First-principles data

r²SCAN predicts that Zr2Se in P63/mmc has a V/N of 21.9 Å3/atom. When Zr2Se (Pnnm) is measured, the volume is 19.98 Å³/atom (diffraction).
HSE gives GdPdSn in P-62m a V/N of 22.1 Å3/atom. When GdPdSn (Pnma) is measured, the volume is 22.08 Å³/atom (diffraction).
PET-OMAD-S (machine-learned potential) predicts that HgPb8Se8Te2Zn in Amm2, #38 has a V/N of 28.2 Å3/atom.
r²SCAN predicts that AgTaZr in P4/nmm, #129 has a V/N of 19.2 Å3/atom.
AM05 gives Ag2GaInSeTe3 in P1, #1 a V/N of 30.9 Å3/atom.
r²SCAN predicts that GdInNi3Pd in R3m, #160 has a V/N of 15.4 Å3/atom.
GGA-PBEsol predicts that Ba2SnSb2 in C2/m has a V/N of 34.6 Å3/atom.
PBEsol+D3(BJ) gives BrCa3ClIP in Pmmm, #47 a V/N of 27.8 Å3/atom.